formula & symmetry & system & lab value & functional & remark & result \\
\hline
Nb₂LiNaO₆ & R3 & neutral sodium-on-lithium antisite (Na_{Li}), 40-atom cell & - & AM05 & - & calculated max. energy gap near EF 3.973 eV; calculated occupied-unoccupied gap 3.973 eV \\
SnCd₂O₄ & Pbam & copper incorporated on the cadmium sublattice (Cu_{Cd}), 1 in 8 & - & HSE06 & - & calculated max. energy gap near EF 1.853 eV; calculated occupied-unoccupied gap 1.853 eV; cell spin magnetic moment 1 μB; maximum site-projected spin moment 0.715 μB \\
SnHf₂S₆ & P3̄m1 & bromine incorporated on the sulfur sublattice (Br_{S}) (site 3 of 3), 1 in 24 & - & PBE & doubtful & calculated max. energy gap near EF 0.956 eV \\
ZrO₂ & P4₂/nmc & bismuth incorporated on the zirconium sublattice (Bi_{Zr}), 1 in 8 & undoped ZrO2 (tetragonal, P42/nmc): band gap 5.8 eV & LDA & - & calculated max. energy gap near EF 2.893 eV; calculated occupied-unoccupied gap 0.074 eV \\
Cd₄Mg₂S₅Se & P3m1 & silver incorporated on the magnesium sublattice (Ag_{Mg}) (next to 1 S and 3 Se), 1 in 6 & - & PBE & doubtful: the moment doesn't fit the electron count, so bands are partly filled on this k-mesh & calculated max. energy gap near EF 1.096 eV; calculated occupied-unoccupied gap 0.000 eV \\
β-Y₂Si₂O₇ & C2/m & indium incorporated on the silicon sublattice (In_{Si}), 1 in 6 & - & PBEsol & - & calculated max. energy gap near EF 4.352 eV; calculated occupied-unoccupied gap 0.054 eV \\
SnSiC₂ & P6₃mc & bismuth incorporated on the tin sublattice (Bi_{Sn}), 12.5% Bi & - & PBE0 & - & calculated max. energy gap near EF 0.940 eV; calculated occupied-unoccupied gap 0.000 eV \\
GaAlO₃ & R3c & - & GaAlO3 (alloy, R-3c): band gap 6.45 eV (film, XPS energy-loss onset) & PBE+D3(BJ) & - & calculated max. energy gap near EF 3.611 eV; calculated occupied-unoccupied gap 3.611 eV \\